Simulation summary

ScGaAl2N4 (space group Pm) by PBEsol → incompressibility 180 GPa
orthorhombic SRO (SrRuO₃) (space group Imma) by AM05 → magnetic moment 0.4 μB per atom; vs measured: SrRuO3 (Pnma): net moment = 0.324 μB/atom (roughly, extrapolated to 0 K, by SQUID magnetometry, on a single crystal)
trigonal indium gallium scandium nitride InGa₂ScN₄ (space group P3m1) by PBEsol → formation energy -0.7 eV per atom
In (space group Cmce) by PBE → near-Fermi-level density of states (DOS, window half-width ≈ 0.4 eV) 0.299 states/eV per atom
orthorhombic tantalum niobium phosphide TaNbP₂ (space group Pmma) by PBEsol → lowest zone-center optical phonon frequency (negative if imaginary) -43.04 cm-1
Cs2AgSbCl6 (space group P4/mmm), at 6 GPa by SCAN → calculated band gap E_g 0.0 eV
Na6PBi (space group P-6m2), +2.25% biaxial strain in the (0001) plane by r²SCAN → E_strained − E_unstrained 7.165 meV atom⁻¹, avg. in-plane stress (+ = tension) 1.265 GPa
rhombohedral CdPbSeTe (space group R3m) by HSEsol → calculated band gap E_g 0.6 eV
germanium selenide (GeSe), 2D sheet, -0.8% in-plane biaxial strain by PW91 → electron affinity χ 3.4 eV
bismuth scandium sulfide BiScS₃, 2D sheet by PBE+D3(BJ) → ionization potential (IP) 6.5 eV
GeSi3O8 (space group C2), -0.5% biaxial strain in the (001) plane by PBE → longest Ge–X distance (X = first-shell neighbor) 1.756 Å, out-of-plane strain ε_⊥ for the (001) orientation -0.034 %
T′-lanthanum cuprate (space group I4/mmm), +1.5% strain along [100], no Poisson relaxation by PBE+D3 → calculated band gap E_g 0.0 eV